In experiments on CuGaO2 (R-3m), the highest zone-centre phonon is 729 cm⁻¹ (rhombohedral delafossite, Raman spectroscopy). Calculations on delafossite CuGaO2 (R-3m) with AM05 (remark: without LO-TO splitting) yield a highest-frequency Γ mode without LO–TO splitting of 702 cm⁻¹.

As measured, Fe2GeO4 (Fd-3m) has a volume of 10.63 Å³/atom (diffraction). With DFT-r2SCAN, we obtain for Fe₂GeO₄ (Fd3̄m) an average volume per atom of 11 Å^3/atom.

Calculations on L21 Ni₂NbGa (geometry optimized with r2SCAN) with RPA yield an E_form of -0.4 eV atom⁻¹.

Experiment gives ZnS (P63mc) a band gap of 3.91 eV (2H, 2 K, gap at Gamma). With QSGW, we obtain for wurtzite ZnS (geometry optimized with r2SCAN) a calculated Eg (direct) of 4.38 eV.

Measurements on Li2CdGeS4 (Pmn21) find a = 7.737, b = 6.85, c = 6.369 Å (296 K, diffraction, on the paper's own axes). Calculations on Li₂CdGeS₄ (Pmn2₁) with optB86b-vdW yield a lattice constant a of 7.771 Å, a lattice parameter b of 6.821 Å and a c of 6.402 Å.

As measured, NbCo3 (phase not stated) has a formation enthalpy of -14.1 kcal/mol (298 K). Calculations on NbCo3 (P63mc) with RPBE yield an E_form of -0.1 eV atom⁻¹.

Measurements on GaP (F-43m) find a shear modulus of 55.3 GPa (isotropic average of measured elastic constants), a Young's modulus of 139 GPa (polycrystal, 298 K), a Poisson's ratio of 0.31 (single crystal), a C11 of 141.2 GPa (zincblende, single crystal, 300 K, n-type, 1-8e16 cm-3) and a C12 of 62.03 GPa. Calculations on gallium phosphide (GaP) with BEEF-vdW yield a G_iso of 50.7 GPa, a polycrystalline Young's modulus E of 124 GPa, an isotropic transverse contraction ratio of 0.220, an elastic modulus C11 of 122 GPa, an elastic modulus C12 of 49.5 GPa and an elastic modulus C13 of 49.5 GPa.

Calculations on Nb₂CAs MAX phase with revTPSS yield an average volume per atom of 14 Å^3/atom.

Calculations on double perovskite Ca₂AlNbO₆ with RPBE (remark: of the electrons alone, at long wavelengths) yield a refractive index of 2.14 and a Δn of 0.0178.

Calculations on molybdenum fluoride (MoF₅) (C2/m) with DFT-HSE06 (remark: it relaxed far from the starting structure) yield a calculated electronic band gap of 2.5 eV.

As measured, CoBr2 (P-3m1) has a band gap of 3.0 eV (film, 1 layer, scanning tunnelling spectroscopy). Calculations on CoBr2 (P-3m1) with PBE0 yield a calculated Eg (direct) of 4.34 eV.

Measurements on PtS (P42/mmc) find a band gap of 0.64 eV (tetragonal, B17, polycrystal, thermal gap, p-type). Calculations on cooperite (PtS) with B3LYP yield a calculated electronic band gap of 1.9 eV.

As measured, TiC (Fm-3m) has a = 4.31 Å (recommended value from several X-ray determinations). Calculations on rock-salt TiC (Fm-3m) with optB86b-vdW yield a lattice constant a of 4.316 Å.

Calculations on helvine (Be₃Mn₄Si₃O₁₂S) with r2SCAN+D3 (remark: D3 may have made this false) yield a G_iso of 45.6 GPa, a polycrystalline Young's modulus E of 122 GPa, an isotropic transverse contraction ratio of 0.337, an elastic modulus C11 of 172 GPa, an elastic modulus C12 of 101 GPa and an elastic modulus C13 of 101 GPa.

When K2O (Fm-3m) is measured, the cohesive energy is 185 kcal/mol, or 2.67 eV per atom (298 K). With AFQMC, we obtain for antifluorite K2O (Fm-3m) (on the r2SCAN structure) an atomization energy per atom of 2.66 eV atom⁻¹.

With r2SCANh, we obtain for Na₂Ti₂As₂O (I4/mmm) an average volume per atom of 18 Å^3/atom.